First-principles data

When RbAgSe [P4/nmm] is calculated with r²SCAN+rVV10, the D_calc is 5.49 g/cc, the formation energy with respect to competing phases is 24 meV/atom and the cohesion energy is 3.01 eV/atom.
We ran r2SCAN meta-GGA on HfPdSi [Pnma] and found that its magnetization M is 0.00 Bohr magnetons per atom.
When BaLa2Ti2O7 [I4/mmm] is calculated with r2SCAN meta-GGA (remark: the magnetic order is undecided), the magnetization M is 0.00 Bohr magnetons per atom.
When Ti2BeSi2 [Immm] is calculated with DFT (PBE), the formation energy is -0.62 eV/atom.
When ordered Cs0.5Li0.5MnAs [P4mm] is calculated with r²SCAN+rVV10, the magnetization M is 0.00 Bohr magnetons per atom.
When Y2Cr3O12 [R32] is calculated with r²SCAN+U, the D_calc is 2.61 g/cc.
When Rb3AgTe2 [R-3c] is calculated with r2SCAN meta-GGA, the D_calc is 3.63 g/cc, the formation energy with respect to competing phases is -9 meV/atom and the cohesion energy is 2.58 eV/atom.
When TlCoMn3O8 [P-3m1] is calculated with r²SCAN+rVV10, the bulk modulus K is 66 GPa.
We ran r2SCAN meta-GGA on CsCr2OS2 [P4/mmm] and found that its maximum local moment m_max is 2.61 μ_B, its magnetization is 0.00 T, its abs((N_↑ − N_↓)/(N_↑ + N_↓)) at EF is 0.0 % and its min(E_non-FM) − EFM is -104 meV per magnetic atom.
We ran DFT (PBE) on LuOs2 [Fd-3m] and found that its cell volume per atom is 17.6 Å³ per atom.
When K4BaO3 [Imm2] is calculated with HSE06 hybrid DFT, the magnetization M is 0.00 Bohr magnetons per atom.
When LiIn2F7 [Aem2] is calculated with r2SCAN meta-GGA, the magnetization M is 0.00 Bohr magnetons per atom.
When CsCoO2 [P212121] (transition: Néel) is calculated with r²SCAN+rVV10 fit to orders, the Weiss constant from a fit to ordered spin states is -1230 K, the spin-wave bandwidth (total-energy mapping method) is 140 meV and the magnon velocity vm by energy-mapping analysis is 46.0 km/s.
We ran r²SCAN+U on Co5F12 [P-1] (remark: the magnetic order is undecided) and found that its maximum local moment m_max is 3.09 μ_B, its magnetization is 0.49 T, its abs((N_↑ − N_↓)/(N_↑ + N_↓)) at EF is 100 % and its min(E_non-FM) − EFM is -27 meV per magnetic atom.
When CsH3F4 [R3c] is calculated with r2SCAN meta-GGA, the magnetization M is 0.00 Bohr magnetons per atom.
When Li3LaI6 [C2] is calculated with r²SCAN+rVV10, the D_calc is 4.45 g/cc and the cohesion energy is 3.28 eV/atom.
We ran r2SCAN meta-GGA on SrCu4Sb3 [P4/mmm] and found that its calculated band gap Eg is 0.00 eV.
We ran r²SCAN+rVV10 on AuInTe2 [I-42m] and found that its shear modulus G is 8.9 GPa and its modulus of elasticity is 23.7 GPa.
When CsBaNb2Se6 [P-6m2] is calculated with r²SCAN+rVV10, the D_calc is 5.60 g/cc, the formation energy with respect to competing phases is 31 meV/atom, the cohesion energy is 4.63 eV/atom and the density of states at the Fermi level is 0.15 per eV per atom.
We ran r2SCAN meta-GGA on Rb3CuAg2Sb2 [C2/m] and found that its magnetization M is 0.00 Bohr magnetons per atom.
We ran HSE06 hybrid DFT on HgF [I4/mmm] and found that its calculated band gap Eg is 1.98 eV.
We ran the learned potential PET-OMATPES, at its own relaxed structure and not DFT's on Ca3MgCo2Ni6 [R3m] and found that its volume after relaxation with a machine learning potential is 14.77 Å³ per atom, its MLFF-predicted E_form after MLFF relaxation is -0.066 eV/atom and its ML-potential decomposition energy (negative if stable, all structures relaxed with the same potential) is 45 meV/atom.
We ran r2SCAN meta-GGA on ScNi2CuAu2 [Cm] and found that its cell volume per atom is 14.5 Å³ per atom.
We ran r²SCAN+U on Cr4Sb3AsO16 [Pmm2] and found that its calculated band gap Eg is 1.32 eV.
We ran r²SCAN+U on Cs2NaMnBr6 [I4/mmm] and found that its magnetization M is 0.40 Bohr magnetons per atom.
We ran r2SCAN meta-GGA on Ni3SnP6 [C2/c] and found that its formation energy is -0.27 eV/atom.
When Fe2Ir [I4/mmm] is calculated with r2SCAN meta-GGA, the D_calc is 12.97 g/cc, the cohesion energy is 5.65 eV/atom and the density of states at the Fermi level is 0.50 per eV per atom.
Experimentally, CuCr2S4 (Fd-3m) has a volume of 16.88 Å³/atom (diffraction). We ran DFT (PBE) on CuCr2S4 [Cm] and found that its cell volume per atom is 16.3 Å³ per atom.
When Li2CrN2 [P-4m2] is calculated with r2SCAN meta-GGA, the maximum local moment m_max is 1.75 μ_B, the magnetization is 0.50 T, the abs((N_↑ − N_↓)/(N_↑ + N_↓)) at EF is 100 % and the min(E_non-FM) − EFM is 6.7 meV per magnetic atom.
When Cs2FeSbS4 [C2] is calculated with r²SCAN+rVV10, the magnetization M is 0.00 Bohr magnetons per atom.
When Cs4NbSbCl12 [P4/mmm] is calculated with r²SCAN+rVV10, the formation energy is -1.89 eV/atom.
We ran r²SCAN+rVV10 on Hg3TeBr6 [P1] and found that its magnetization M is 0.00 Bohr magnetons per atom.